Calculated properties

- orthorhombic B3P2N (space group #63): rev-vdW-DF2 ΔE_f -0.3 eV/atom
- trigonal Ge3SSeTe (space group #156), (11-20)-oriented surface, 5.9-Å-thick slab: GGA-PBEsol E_vac − E_VBM 4.7 eV
- tetragonal Ti2Cu (space group #139), (001)-oriented surface, 21.2-Å-thick slab: WC vacuum work function 4.0 eV
- 3R-niobium diselenide, two-dimensional crystal, number of layers: 3: rev-vdW-DF2 vacuum work function 5.8 eV; vs measured: NbSe2 (P63/mmc): work function 5.9 eV